First-principles data

dipotassium monosulfide (Fm-3m), +1% axial strain in the [111] direction; DFT (PBEsol) (remark: without LO-TO splitting); highest-frequency Γ mode without LO–TO splitting 167 cm⁻¹
GaBP2 (P-4m2), under 3 GPa pressure; DFT (PBEsol) (remark: without LO-TO splitting); highest-frequency Γ mode without LO–TO splitting 691 cm⁻¹
cubic diamond (carbon), +1.6% axial strain in the [001] direction; DFT (r2SCAN) (remark: without LO-TO splitting); highest-frequency Γ mode without LO–TO splitting 1312 cm⁻¹ [lab value: unstrained C (diamond, Fd-3m): highest zone-centre phonon = 1332 cm⁻¹ (single crystal, Raman)]
dolomite CaMgC2O6 (R-3), (0001) biaxial strain, ε = -1%; DFT (PBEsol) (remark: without LO-TO splitting); highest-frequency Γ mode without LO–TO splitting 1449 cm⁻¹ [lab value: unstrained CaMgC2O6 (R-3): highest zone-centre phonon = 1441 cm⁻¹ (295 K, Raman)]